Simulation summary

When GeScInSe₄ (space group I4̄m2, no. 119) is calculated with LAK, the average volume per atom is 25.4 Å³ per atom.

When Ni₃Pt₃FeV (space group P4̄m2, no. 115) is calculated with DFT-PBE, the average volume per atom is 13.2 Å³ per atom.

Measurements on CrTiP (P-62m) at ambient pressure find a volume of 12.96 Å³/atom (diffraction). When CrTiP (space group P6̄2m, no. 189) (under an applied pressure of 10 GPa) is calculated with PET-MAD-S 1.6 (machine-learned potential), the average volume per atom is 12.1 Å³ per atom.

When PbSn₂In₃Na₂ (space group Pmmm, no. 47) is calculated with DFT-PBE, the average volume per atom is 27.0 Å³ per atom.

When ZrHfGe₂S₈ (space group P2, no. 3) is calculated with MACE-MPA-0 (machine-learned potential), the average volume per atom is 28.1 Å³ per atom.

We ran DFT-PBE on Cd₃In (space group Pm3̄m, no. 221) and found that its average volume per atom is 23.8 Å³ per atom.

We ran MACE-MPA-0 (machine-learned potential) on PbMgCa₂Ge₂ (space group P4̄m2, no. 115) (-2.4% isotropic strain within the (110) plane) and found that its average volume per atom is 27.2 Å³ per atom.

We ran DFT (r2SCAN) on BiNbTe4 (space group Imma) (+1% biaxial strain in the (010) plane) and found that its average volume per atom is 34.9 Å³ per atom.